[r2SCAN] AlCuRu2 (P4/mmm, no. 123): unit-cell parameter a = 4.161 Å, c = 2.981 Å, crystal density = 9.415 g/cc, average distance from each atom to its closest neighbor = 2.559 Å, mean interatomic distance between ruthenium and its 12 nearest neighbouring atoms = 2.687 Å
[optB86b-vdW] scheelite VLuO4, point defect Au_{V}, 25% Au doping: calculated largest spacing between adjacent energy levels near the Fermi level = 1.112 eV, calculated energy of the lowest unoccupied state relative to the highest occupied state = 1.112 eV; vs experiment: undoped VLuO4 (I41/amd): band gap 3.79 eV (normal-incidence reflectance maximum)
[r2SCAN+D3(BJ)] NbOBr3 (P-421m, no. 113), point defect Cl_{Br} (1-fold site), site fraction 1/24: calculated largest spacing between adjacent energy levels near the Fermi level = 2.264 eV, calculated energy of the lowest unoccupied state relative to the highest occupied state = 2.264 eV
[HISS] FeCo2Ga (Fm-3m): density of electronic states g(E) within roughly 0.4 eV on either side of the Fermi level = 0.391 states/eV per atom, spin polarization P close to the Fermi level = -45.55 %, maximum atom-resolved spin moment = 3.350 μ_B